Computed values

With r2SCAN+rVV10, we obtain for stannite Cu2ZnGeSe4 [I-42m] a mean atomic volume of 21.5 Å^3/atom. Experimentally, it has a volume of 21.73 Å³/atom (diffraction).
With rigid-ion Morse (force field), we obtain for Sn3SiO8 [R-3] a mean atomic volume of 10.3 Å^3/atom.